Calculated properties

- Zr2Nb2AlGa (space group P4mm), 1 + 1 superlattice: LDA reflectivity R(λ = 589 nm) 50.22 %, refractive index at a wavelength of 589 nm 3.419, 589 nm extinction coefficient 2.819, refractive index at a wavelength of 193 nm 1.717, 193 nm extinction coefficient 1.823
- Cd3Zn3Co2Mg4 (space group R-3m, rhombohedral), 1 + 1 superlattice: HSE03 calculated bandgap energy 0.00 eV
- BaSrFeRuO6 (space group R-3m), 2 + 2 superlattice: GGA-PBEsol mean atomic volume 12.1 Å^3/atom
- Mn4Fe (space group I4/m): rMS-RPBEl total magnetic moment per atom 1.13 μB per atom
- CrMoO4 (space group R3m), 1 + 1 superlattice: LAK mean density of states in a window of roughly ±0.4 eV centred on EF 0.132 states/eV per atom
- fluorite-type SnO2: r²SCAN shear modulus (VRH average) 68.20 GPa, Young's modulus (Voigt–Reuss–Hill average) 186.0 GPa, single-crystal elastic constant C11 558.2 GPa, single-crystal elastic constant C12 62.67 GPa, single-crystal elastic constant C44 17.00 GPa, VRH Poisson's ratio 0.364; vs lab value: SnO2 (P42/mnm): shear modulus = 98 GPa (polycrystal, ultrasonic), Young's modulus = 230 GPa (typical, dense ceramic), Poisson's ratio = 0.29 (298 K)
- FeMoV3Ti3 (space group R3, rhombohedral), 1 + 1 superlattice: LAK (remark: doubtful: it includes the strain energy of another functional's geometry) ΔEf 0.21 eV per atom
- Ta2Co (space group I4/mcm): GGA-PBEsol mean atomic volume 15.0 Å^3/atom; vs lab value: volume = 15.49 Å³/atom (diffraction)
- RuPtCuAl3 (space group Cmmm), 2 + 2 superlattice: GGA-PBEsol ΔEf -0.66 eV per atom
- BaCaAu6Ga2 (space group P4mm), 1 + 1 superlattice: r²SCAN mean density of states in a window of roughly ±0.4 eV centred on EF 0.381 states/eV per atom
- FeCoPt2Ni2 (space group P-6m2), 2 + 2 superlattice: GGA-PBEsol total magnetic moment per atom 1.11 μB per atom
- NbTi3 (space group Pmmn, orthorhombic): TASK mean density of states in a window of roughly ±0.4 eV centred on EF 1.124 states/eV per atom
- La2MgN2 (space group I4/mmm, tetragonal): HSE mean density of states in a window of roughly ±0.4 eV centred on EF 0.268 states/eV per atom
- Bi2NbTaTi2 (space group P4mm, tetragonal), 1 + 1 superlattice: GGA-PBEsol ΔEf -0.01 eV per atom
- GaIr3Y2 (space group R-3m, rhombohedral): MACE-MPA-0 (machine-learned potential) shear modulus (VRH average) 49.05 GPa, Young's modulus (Voigt–Reuss–Hill average) 132.9 GPa, single-crystal elastic constant C11 231.6 GPa, single-crystal elastic constant C12 107.6 GPa, single-crystal elastic constant C13 111.8 GPa, single-crystal elastic constant C33 246.4 GPa
- IrRuLaAsSi (space group P4mm, tetragonal), 1 + 1 superlattice: MACE-MPA-0 (machine-learned potential) bulk modulus B0 129 GPa
- B2 MnNi (space group Pm-3m, cubic): r2SCAN-L mean density of states in a window of roughly ±0.4 eV centred on EF 0.651 states/eV per atom, spin polarization ratio near the Fermi energy -52.59 %, largest local spin magnetic moment μ_spin 3.645 μ_B
- SrBaO4 (space group P-1, triclinic), 2 + 2 superlattice: MACE-MPA-0 (machine-learned potential) shear modulus (VRH average) 36.17 GPa, Young's modulus (Voigt–Reuss–Hill average) 93.10 GPa, VRH Poisson's ratio 0.287, longitudinal wave velocity of the polycrystalline aggregate 4.975 km/s, transverse wave speed cT in a polycrystalline solid 2.720 km/s, Debye temperature derived from elastic moduli 355.7 K
- Ca2Pt2Zn (space group Immm): HSE mean density of states in a window of roughly ±0.4 eV centred on EF 0.314 states/eV per atom
- Ru3V (space group Pm-3m, cubic): SOGGA mean density of states in a window of roughly ±0.4 eV centred on EF 1.118 states/eV per atom
- AlReSi (space group P4/nmm, tetragonal): r2SCAN-L (remark: doubtful) hole eff. mass (directional harmonic avg.) 0.299 mₑ
- anti-ThCr2Si2-type BiGd2O2: SOGGA total magnetic moment per atom 2.79 μB per atom
- HfZrIn6 (space group I4mm), 1 + 1 superlattice: r²SCAN ΔEf -0.24 eV per atom
- FeYC2 (space group Cc, monoclinic): r²SCAN ΔEf -0.29 eV per atom
- Er2B3C2 (space group Cmmm): HSE total magnetic moment per atom 0.89 μB per atom
- Pd5Fe (space group Cmmm, orthorhombic): GGA-PBEsol mean density of states in a window of roughly ±0.4 eV centred on EF 0.998 states/eV per atom, spin polarization ratio near the Fermi energy -30.60 %, largest local spin magnetic moment μ_spin 3.277 μ_B
- FeCo4ZnGa2 (space group P4/mmm): r²SCAN (remark: doubtful) bulk modulus B0 168 GPa
- CoSe, sheet, two layers, parallel, Se over Se: rVV10 WF 4.55 eV
- WMoSn2O8 (space group Pmm2, orthorhombic), 2 + 2 superlattice: GGA-PBEsol reflectivity R(λ = 589 nm) 13.58 %, refractive index at a wavelength of 589 nm 0.983, 589 nm extinction coefficient 0.786, refractive index at a wavelength of 193 nm 1.696, 193 nm extinction coefficient 1.041
- Ta5VPdAu (space group Pmm2), 3 + 3 superlattice: r²SCAN mass per unit volume 15.35 g/cm^3, mean nearest-neighbour (NN) spacing 2.631 Å, length of lattice vector a 5.165 Å, b-axis lattice constant 15.49 Å, unit-cell parameter c 5.106 Å, mean Au–neighbor distance (12 nearest neighbors) 2.884 Å
- LiSrSbTe3 (space group P21/m, monoclinic): GGA-PBEsol ΔEf -0.82 eV per atom
- SnMg2GeO6 (space group C2/m, monoclinic), 1 + 1 superlattice: MS0 mean atomic volume 10.0 Å^3/atom